Compound; Space group; System; Theory; Remark; Result; experiment
rhombohedral CdGeBr₆; R3, #146; 2D slab, 2-layer; SevenNet-0+D3(BJ) (machine-learned potential); -; cleavage energy 0.16 J/m2; -
monoclinic titanium niobium oxide (TiNbO₄); Cm, #8; -; r²SCAN; -; "ρ 4.466 g/cm^3; ⟨dNN⟩ 1.909 Å; unit-cell edge length a 12.03 Å; unit-cell edge length b 3.967 Å; lattice parameter c 6.635 Å; ∠(a, c) of the conventional cell 106.0 deg"; -
hexagonal intermetallic NiCu; P6̄m2, #187; (112̄0) surface, 6.2 Å thick; optB88-vdW; doubtful; net spin moment 0.18 μ_B/atom; -
face-centered cubic Pd; -; (001) surface, 5.8 Å thick; GGA-PBE; -; electronic density of states near the Fermi level (within about 0.2 eV) 2.343 states/eV per atom; -
Al4AsSb3; P-43m; -; PET-OMat-S (machine-learned potential); -; "arithmetic mean of the Voigt and Reuss shear moduli 30.34 GPa; Hill Young's modulus EH 76.15 GPa; single-crystal elastic constant C11 79.65 GPa; single-crystal elastic constant C12 37.89 GPa; single-crystal elastic constant C44 38.97 GPa; highest Γ-point phonon frequency of the simulation cell 341.2 cm^-1"; -
Pb4S3Se; R-3m; (10-10) surface, 6.2 Å film; SCAN; doubtful: it includes the strain energy of another functional's geometry; γ_surf 0.46 J/m2; -
rhombohedral intermetallic Li₅Bi; R32, #155; -; GGA-PBE; -; "unit-cell edge length a 5.238 Å; lattice parameter c 14.93 Å"; -
MgPb3I8; P2/m; -; revPBE+D3(BJ); -; hole eff. mass (directional harmonic avg.) 1.179 m₀; -
monoclinic ruthenium gallium phosphide (Ru₂GaP); P2₁, #4; (100) surface, 4.7 Å thick; GGA-PBEsol; -; ionization potential (IP) 4.73 eV; -
tetragonal SiS2; I-42d; neutral Si vacancy, 30-atom cell, Si-rich; GGA-PBE; -; E_form 4.13 eV; -
CdHgZnTe3; Imm2; -; GGA-PBEsol; -; volume 32.2 Å3/atom; -
Mg2ZnO3; Immm; (001) surface, 9.1 Å film; GGA-PBE; -; "⟨dNN⟩ 2.049 Å; extent of the slab's atomic coordinates along the surface normal 7.557 Å; minimum distance between any two atoms 2.007 Å"; -
Al4P2AsSb; Cm; -; PET-OMAD-S+D3(BJ) (machine-learned potential); -; Debye temperature (elastic) 370.1 K; -
trigonal SnSi₂Ge₃; P3m1, #156; (112̄0) surface, hydrogen-terminated film, 6.1 Å thick; GGA-PBEsol; -; surface energy γ relative to the bulk crystal and gas-phase H₂ 0.243 J/m2; -
tetragonal Rb₄HCl₃; P4/mmm, #123; (110) surface, 6.5 Å thick; HSE06@PBE; -; ionization potential (IP) 4.69 eV; -
monoclinic hafnium zirconium niobium sulfide (HfZrNbS₆); Cm, #8; -; PBE+D3(BJ); -; calculated energy gap 0.00 eV; -
InGaAl2N4; I-4; (100) surface, 9.1 Å film; r2SCAN+D3(BJ)-ATM; -; γ_surf 3.03 J/m2; -
monoclinic InGaSeTe; Cm, #8; 2D slab, 2-layer; HSE06@PBE; -; calculated min. direct gap 1.527 eV; -
cubic perovskite CaTiO₃; -; -; rigid-ion Morse (force field); -; volume 11.4 Å3/atom; CaTiO3 (Pnma): volume 11.18 Å³/atom (diffraction)
2H-TaS₂; -; 2D slab, 1-layer slab; vdW-DF-C09; -; E_vac − EF 6.09 eV; TaS2 (P63/mmc): work function 5.6 eV
trigonal MoSeTe; P3̄m1, #164; 2D slab, 1-layer slab; HSE06@PBE; -; calculated min. direct gap 1.959 eV; -
nickel silicide (NiSi); -; (001)-oriented slab, thickness ~11 Å, Pt replacing the outermost Ni atoms; GGA-PBEsol; -; electronic density of states near the Fermi level (within about 0.2 eV) 0.331 states/eV per atom; -
orthorhombic titanium niobium boride (TiNbB₂); Amm2, #38; neutral B self-interstitial (Bᵢ), periodic cell with 28 atoms; r²SCAN; -; displacement d_max of the most displaced host atom 0.446 Å; -
rhombohedral tin lead silicide (SnPbSi₆); R3m, #160; (112̄0) surface, 12.3 Å thick; GGA-PBE; -; γ_surf 0.76 J/m2; -